Calculated properties

triclinic C$_{8}$HCsN$_{4}$O$_{2}$ (space group P$\bar{1}$, No. 2) by r²SCAN+rVV10 => B/G 3.09, v$_{l}$ 3.19 km s⁻¹, speed of sound (transverse waves) 1.52 km s⁻¹, average acoustic velocity 1.71 km s⁻¹, θ$_{Debye}$ 210 K, κ$_{min}$ 0.59 W/m·K
rhombohedral CdInAsS (space group R3m, No. 160) by r²SCAN+rVV10 => m$_{h}$ (∥ ab) 0.32 mₑ, m$_{h}$* (∥ c) 2.4 mₑ
monoclinic Au$_{6}$Zn$_{5}$Sn (space group P2/m, No. 10) by r2SCAN meta-GGA => N(E$_{F}$) with SOC 0.25 per eV per atom
LaNb2Ga4 (space group I4/mmm) by r2SCAN meta-GGA => avg. Bader vol. (La) 21.1 Å^3, avg. Bader vol. (Nb) 17.7 Å^3, avg. Bader vol. (Ga) 19.0 Å^3
Sr2Cu3AgGe4 (space group P-4m2) by r2SCAN meta-GGA => elastic shear modulus 36.4 GPa, elastic modulus (E) 94.2 GPa, Poisson's ratio 0.30, D$_{calc}$ 6.62 g/cm3, bulk modulus (K) 76.6 GPa, universal anisotropy factor A$_{U}$ 0.15
rhombohedral LiBi(BO$_{3}$)$_{2}$ (space group R$\bar{3}$, No. 148) by r2SCAN meta-GGA => electron effective mass 1.30 mₑ
Ga2SiO4F2 (space group Pnma) by r2SCAN meta-GGA => gallium 4s occupation number per atom 0.5, Ga 4s-band center vs. VBM (occupied states) -6.35 eV, gallium 4p occupation number per atom 0.7, Ga 4p-band center vs. VBM (occupied states) -4.27 eV, silicon 3p occupation number per atom 0.9, Si 3p-band center vs. VBM (occupied states) -4.08 eV
tetragonal Ca$_{3}$MgIn$_{2}$ (space group P4/mmm, No. 123) by r2SCAN meta-GGA => mean atomic volume 29.2 Å3/atom
orthorhombic ScCuZn$_{4}$ (space group Pmma, No. 51) by r2SCAN meta-GGA => shortest Cu–Zn bond length 2.32 Å, minimum Zn–Zn interatomic distance 2.57 Å, shortest Sc–Cu bond length 2.62 Å
horváthite-(Y) (NaY(CO$_{3}$)F$_{2}$) by r2SCAN meta-GGA => pressure derivative of the band gap 16.2 meV/GPa, theoretical hydrostatic deformation potential of the gap (dE_g/dlnV) -1.21 eV, theoretical dE_g^dir/d ln V -0.88 eV, bulk modulus (K) 74.5 GPa
monoclinic C$_{6}$H$_{8}$Cl$_{2}$N$_{4}$ (space group C2/c, No. 15) by r²SCAN+rVV10 => ΔH$_{f}$ -0.18 eV/atom
tetragonal Zr$_{3}$RuCu$_{2}$ (space group P4/mmm, No. 123) by r2SCAN meta-GGA => density of states at the Fermi level 0.61 per eV per atom
CuZnAs2O7 (space group P21/c) by r2SCAN meta-GGA => ΔH$_{f}$ -1.29 eV/atom
FeSe (space group P2/c) by r²SCAN+rVV10 => mean atomic volume 21.0 Å3/atom; vs measured: FeSe (P4/nmm): volume 19.66 Å³/atom (295 K, diffraction)
monoclinic Sc$_{2}$PdGe (space group P2$_{1}$/m, No. 11) by r2SCAN meta-GGA => Ge NQCC (absolute value) 21.0 MHz, highest zero-field quadrupole resonance frequency of the Ge nuclei 3.46 MHz
hexagonal Y$_{3}$Pd$_{2}$Zn$_{3}$ (space group P$\bar{6}$2m, No. 189) by r2SCAN meta-GGA => density of states at the Fermi level 0.55 per eV per atom